Calculated properties

Compound	Space group	System	Theory	Remark	Result	experiment
tetragonal BeCdO2	#122	-	G0W0 with the Wannier-Mott model (from r²SCAN)	with the binding by the Wannier-Mott model	lowest direct exciton energy (G0W0+BSE) 3.31 eV	-
tetragonal LiNaTe2Zn	#119	-	G0W0 with spin-orbit coupling	-	theoretical bandgap energy 2.32 eV	-
monoclinic CdMg2Te3	#9	-	r²SCAN+rVV10	-	shear modulus of elasticity 13 GPa; Young's modulus of elasticity 36 GPa	-
monoclinic STe2Zn3	#9	-	r²SCAN with spin-orbit coupling	-	split-off energy Δ_0 at the VBM in r²SCAN 0.628 eV; VB-edge spin splitting Δ_v from r2SCAN 0.000 meV; linear spin-splitting coefficient at the valence band maximum (r2SCAN) 0.16 eV Å; proportion of Rashba-type spin texture at the VB edge calculated with r²SCAN 42 %; r2SCAN share of the spin texture along one axis near the VBM 99 %	-
tetragonal ordered MgSe0.5S0.5	#115	-	QSGW with the vertex	-	vertex-corrected QSGW band gap 4.97 eV; vertex-corrected QSGW direct band gap 4.97 eV	-
hexagonal O9Sb2Si3	#176	-	r²SCAN+rVV10	-	mass density 4.18 g/cm³; formation energy with respect to competing phases -4 meV per atom; E_coh per atom 5.75 eV atom⁻¹	-
BaPtIn2	Cmcm	(130) surface	r²SCAN	-	WF 3.37 eV	-
V4GaC3	P63/mmc	(0001) surface	r²SCAN	-	surface energy σ 2.47 J m-2	-
orthorhombic Mn2O5Sr2	#55	-	r²SCAN	-	largest atom-resolved magnetic moment 3.06 Bohr magnetons; saturation magnetization 0.00 T; energy of the lowest non-ferromagnetic order relative to the ferromagnetic state -82 meV per magnetic atom	ordered moment = 3.44 μB (for Mn, 20 K, neutron powder diffraction)
tetragonal Ca5Si3	#140	-	r²SCAN	-	shear strain corresponding to the ideal shear strength 25 %; (001)[100] ideal shear strength 4.78 GPa	-
cubic CeRu4Sb12	#204	-	r²SCAN	-	E_form -0.40 eV atom⁻¹	-
chalcopyrite CuGaSe2	I-42d	-	G0W0 from HSE06	-	min. E_g^dir (G0W0, HSE06 start) 1.29 eV; difference between the lowest direct and fundamental band gaps (E_dir − E_g) from G₀W₀ on top of HSE06 0.00 eV	band gap = 1.65 eV (chalcopyrite)
monoclinic barium pyroborate (Ba2B2O5)	#14	-	r²SCAN	-	magnetic moment 0.00 μB per atom	-
monoclinic CuO6RhSr3	#15	-	r²SCAN	-	E_form -2.13 eV atom⁻¹	-
ilmenite-type ZnTiO3	R-3	-	HSE06, without spin-orbit coupling	-	theoretical cell absorber E_g 4.74 eV	band gap = 3.1 eV
orthorhombic HfMoV	#74	-	PBEsol+DMFT at 600 K with a fixed double counting, paramagnetic	-	gap in the paramagnetic DMFT spectral function 0.0 eV; DMFT mass enhancement 1/Z 1.20; linear specific-heat coefficient γ (DMFT, per f.u.) 10.0 mJ/(mol K²); maximum instantaneous local moment along a single axis (DMFT) 1.88 Bohr magnetons; largest long-time local moment (z component, paramagnetic DMFT) 0.30 Bohr magnetons	-
zincblende gallium(III) nitride	#216	-	HSE	-	theoretical minimum direct energy gap 3.00 eV; theoretical band gap with SOC 3.00 eV	band gap = 3.24 eV (zincblende, 300 K, direct), band gap = 3.23 eV (β, 300 K, direct)
cubic PtSSb	#198	-	r²SCAN	-	shear modulus of elasticity 39 GPa; Young's modulus of elasticity 105 GPa	-
tetragonal B4La5Rh15	#123	-	r²SCAN	-	E_form -0.67 eV atom⁻¹	-
orthorhombic Cu3O6V	#36	-	r²SCAN+U	-	incompressibility 59 GPa	-
orthorhombic LiPrSb	#62	-	r²SCAN	4f moments left out	largest atom-resolved magnetic moment 0.16 Bohr magnetons; saturation magnetization 0.00 T; absolute spin polarisation at the Fermi level 0.00 %; energy of the lowest non-ferromagnetic order relative to the ferromagnetic state -9 meV per magnetic atom	-
monoclinic Ca5N6Si2(11-2) surface	#12	-	r²SCAN	-	ionization potential 2.79 eV	-
hexagonal B2Ca3Ni7	#194	-	PBEsol+DMFT at 600 K with a fixed double counting, paramagnetic	-	gap in the paramagnetic DMFT spectral function 0.0 eV; DMFT mass enhancement 1/Z 1.20; linear specific-heat coefficient γ (DMFT, per f.u.) 7.7 mJ/(mol K²); maximum instantaneous local moment along a single axis (DMFT) 0.98 Bohr magnetons; largest long-time local moment (z component, paramagnetic DMFT) 0.08 Bohr magnetons	-
cubic Hf3O8Si	#215	-	r²SCAN	-	E_form -3.56 eV atom⁻¹	-
pyrochlore Lu2V2O7	Fd-3m	-	r²SCAN+U	-	Young's modulus of elasticity 263 GPa	-
monoclinic MnNaO6WY	#4	-	r²SCAN	-	largest atom-resolved magnetic moment 4.06 Bohr magnetons; saturation magnetization 0.00 T; energy of the lowest non-ferromagnetic order relative to the ferromagnetic state -13 meV per magnetic atom	-
orthorhombic K2LiSb	#63	-	r²SCAN+rVV10	-	incompressibility 16 GPa	-
orthorhombic MgO3V	#63	-	r²SCAN+U+rVV10	-	average volume per atom 13.8 Å3/atom	MgO3V (Cmmm): volume = 13.88 Å³/atom (diffraction)
AlB2-type yttrium diboride	-	-	r²SCAN	-	incompressibility 167 GPa	-
Mg2ScSbO6	R3	-	G0W0 with spin-orbit coupling	-	theoretical bandgap energy 6.52 eV	-
thortveitite-type In2Ge2O7	C2/m	-	AFQMC on cohesion (with the RPA's size correction)	-	cohesive energy from auxiliary-field quantum Monte Carlo 4.83 eV atom⁻¹; ratio of the correlation contribution to the total cohesive energy 41 %	-
delafossite platinum cobaltate	-	-	r²SCAN+rVV10	-	incompressibility 273 GPa	-